{"formula": "Ca₂ZrHfO₆", "sg": "Fm3̄m", "xc": "DFT-PBEsol", "computed lowest direct bandgap [eV]": 3.490}
{"formula": "HgMnSTe", "sg": "P4/mmm", "case": "at 1.5 GPa", "xc": "DFT-PBE", "remark": "doubtful: the average over energy may be far from the value at the Fermi level itself, and can even change the other way", "density of states N(E) averaged over approximately EF ± 0.2 eV [states/eV per atom]": 0.292}
{"formula": "MoVSe4", "sg": "P-6m2", "xc": "DFT-r2SCAN", "density of states N(E) averaged over approximately EF ± 0.2 eV [states/eV per atom]": 0.083, "spin polarisation in the vicinity of the Fermi level [%]": -42.65, "largest atomic spin magnetic moment [μB]": 1.092}
{"formula": "Hf₂W₂AlC₃", "sg": "P3̄m1", "xc": "SevenNet-l3i5 (machine-learned potential)", "E_f [eV per atom]": -0.32}
{"formula": "WMoSe4", "case": "sheet, +3% biaxial strain in its plane", "xc": "MACE-MPA-0 (machine-learned potential)", "lowest optical-branch frequency at the BZ center (negative for an imaginary mode) [1/cm]": 89.36}
{"formula": "SiGe", "sg": "R3m", "case": "+1% biaxial strain in the (11-20) plane", "xc": "DFT-PBEsol", "out-of-plane strain normal to (112̄0) [%]": -0.456}
{"formula": "Ba2ZrSnO6", "sg": "P4/mmm", "xc": "DFT-PBE", "computed lowest direct bandgap [eV]": 3.157, "experiment": "BaZr0.5Sn0.5O3 (alloy, Pm-3m): band gap = 4.2 eV (UV-vis diffuse reflectance at room temperature)"}
{"formula": "InGaN2", "sg": "P-4m2", "xc": "DFT (LDA)", "remark": "without LO-TO splitting", "highest-frequency Γ mode without LO–TO splitting [1/cm]": 627}
{"formula": "MoVSi2", "sg": "Cmmm", "xc": "LDA (VWN)", "total density of states (TDOS) at EF [states/eV per atom]": 0.767, "average band velocity magnitude at EF [10⁵ m/s]": 4.733}
{"formula": "AuIn₅S₈", "sg": "F4̄3m", "xc": "DFT-PBEsol", "calculated density [g/cm^3]": 5.424, "⟨dNN⟩ [Å]": 2.505, "a [Å]": 10.80, "average Au-site bond length (4 nearest neighbors) [Å]": 2.444}
{"formula": "In₂AsP", "sg": "P4̄m2", "xc": "DFT-PBE", "remark": "without LO-TO splitting", "highest-frequency Γ mode without LO–TO splitting [1/cm]": 279}
{"formula": "Mg (magnesium metal)", "sg": "Fm3̄m", "xc": "DFT-PBE", "V/N [A^3/atom]": 23.1, "experiment": "Mg (P63/mmc): volume = 23.24 Å³/atom (diffraction)"}
{"formula": "RbCuMnS2", "sg": "I-4m2", "case": "-4.5% biaxial strain in the (001) plane", "xc": "DFT-PBE", "a [Å]": 3.820, "c-axis length [Å]": 14.30, "calculated density [g/cm^3]": 4.267, "⟨dNN⟩ [Å]": 2.608, "d_min(S–first shell) [Å]": 2.402, "largest S–ligand distance in the first coordination shell [Å]": 2.402}
{"formula": "Al3PAs2", "sg": "I-4m2", "xc": "PET-MAD-S 1.6 (machine-learned potential)", "lowest optical-branch frequency at the BZ center (negative for an imaginary mode) [1/cm]": 97.35}
{"formula": "CsRbMg₂Cl₆", "sg": "P6̄m2", "xc": "DFT-PBE", "V/N [A^3/atom]": 29.2}
{"formula": "NaYBi6", "sg": "P4/mmm", "xc": "PET-OMAD-S (machine-learned potential)", "bulk modulus B0 [GPa]": 51}
{"formula": "B4 zinc(II) oxide", "case": "-1% uniaxial strain along [1-100]", "xc": "Tersoff (force field)", "E(ε) − E(0) [meV per atom]": 0.491, "stress along the uniaxial loading direction (positive for tension) [GPa]": -1.271}
{"formula": "TiHfCN", "sg": "Cm", "xc": "PET-MAD-S 1.6 (machine-learned potential)", "E_f [eV per atom]": -1.56}
{"formula": "KNbO₃ (potassium niobium oxide)", "sg": "Amm2", "case": "+1% uniaxial strain along [100]", "xc": "DFT (LDA)", "computed lowest direct bandgap [eV]": 2.879}
{"formula": "NbMo₂", "sg": "P3̄m1", "xc": "DFT-PBEsol", "bulk modulus B0 [GPa]": 249}
{"formula": "Ga3AlP2As2", "sg": "Pmm2", "case": "-1% uniaxial strain along [001]", "xc": "DFT-PBE", "a [Å]": 3.990, "b-axis lattice constant [Å]": 3.991, "c-axis length [Å]": 11.12, "calculated density [g/cm^3]": 4.201, "⟨dNN⟩ [Å]": 2.416, "d_min(Al–first shell) [Å]": 2.396}
{"formula": "MoSi₂C₃", "sg": "P3m1", "case": "+1.5% biaxial strain in the (0001) plane, other dimensions held", "xc": "DFT-PBEsol", "computed E_gap [eV]": 0.00}
{"formula": "AlB2-type TaB2", "sg": "P6/mmm", "xc": "DFT-PBEsol", "remark": "without LO-TO splitting", "highest-frequency Γ mode without LO–TO splitting [1/cm]": 819}
{"formula": "PbBeS₂", "sg": "P3m1", "xc": "rev-vdW-DF2", "hole eff. mass (directional harmonic avg.) [m₀]": 0.537}
{"formula": "PtTe₂ (platinum ditelluride)", "case": "ultrathin sheet", "xc": "HSEsol", "VBM depth below vacuum [eV]": 5.21}
{"formula": "Cs4As3Cl3", "sg": "Cm", "case": "-1% biaxial strain in the (001) plane", "xc": "DFT-PBE", "computed E_gap [eV]": 0.47}
{"formula": "WMoO₆", "sg": "P4/mmm", "xc": "DFT-PBEsol", "a [Å]": 3.800, "c-axis length [Å]": 7.599, "calculated density [g/cm^3]": 5.689, "⟨dNN⟩ [Å]": 1.898}
{"formula": "wurtzite aluminum arsenide", "case": "+1% biaxial strain in the (0001) plane", "xc": "PBE+D3(BJ)", "lowest optical-branch frequency at the BZ center (negative for an imaginary mode) [1/cm]": 67.57}
{"formula": "BaSnTi₂O₆", "sg": "P4/mmm", "xc": "DFT-PBEsol", "V/N [A^3/atom]": 12.2}
{"formula": "MgZnO₂", "sg": "P4/mmm", "case": "+3% biaxial strain in the (001) plane", "xc": "LDA+U", "V/N [A^3/atom]": 9.6}
{"formula": "KAgBr2", "sg": "P-3m1", "xc": "DFT-PBEsol", "E_f [eV per atom]": -1.08}
{"formula": "cubic SrHfO3", "sg": "Pm-3m", "xc": "SevenNet-l3i5+D3(BJ) (machine-learned potential)", "ΔE relative to I4/mcm [meV per atom]": 30.94}